Calculated properties

We ran PBEsol+D3(BJ)-ATM on Hf2 K1 La1 O6 (P4/mmm) and found that its lowest q = 0 optical phonon frequency ν$_{opt}$ (minus sign if imaginary) is -56.50 cm^-1.
We ran PBEsol on Al1 Ga1 In4 Sb6 (Cm) (+1% [100] uniaxial strain) and found that its V/N is 32.8 Å^3/atom.
We ran SevenNet-0 (machine-learned potential) on Hg1 Mg6 Sn1 (P4/mmm) and found that its V/N is 22.1 Å^3/atom.
When AuScTe2 (P-3m1) is calculated with r²SCAN (remark: doubtful: the gap is so narrow that the bands may be crossed or inverted), the calculated minimum direct band gap is 0.669 eV.
We ran WC on I3 P3 Sb4 (Pm) (at p = 3 GPa) and found that its D(E) averaged from about 0.4 eV below to about 0.4 eV above E$_{F}$ is 0.274 states/eV per atom.
We ran LAK on VTaC2 (P2/m) and found that its calculated E$_{gap}$ is 0.00 eV.
When Mo1 N1 Si1 Zr1 (R3m) is calculated with MACE-MPA-0 (machine-learned potential) (remark: without LO-TO splitting), the highest-frequency Γ mode without LO–TO splitting is 356 cm^-1.
We ran PBEsol on Mg1 Pd1 (Pm$\bar{3}$m) (at the lattice parameters of MgAg) and found that its bulk modulus B$_{0}$ is 55 GPa.
We ran SCAN on Co6 Ta1 W1 (P$\bar{6}$m2) and found that its calculated E$_{gap}$ is 0.00 eV.
We ran SevenNet-0 (machine-learned potential) on Hf2 O6 Zr1 (I4/mmm) and found that its V/N is 11.0 Å^3/atom.
When Ni1 Pt1 Si2 (Pmc2$_{1}$) (+2% [010] uniaxial strain) is calculated with PBE, the longest Pt–neighbour distance in the first coordination sphere is 2.861 Å and the average transverse strain is -0.643 %.
Measurements on unstrained SiO2 (P42/mnm) find an optical gap of 8.75 eV (single crystal, 290 K, optical absorption threshold). When alpha-quartz SiO2 (P3221) (+1.2% biaxial strain in the (0001) plane) is calculated with PBE, the calculated minimum direct band gap is 6.031 eV.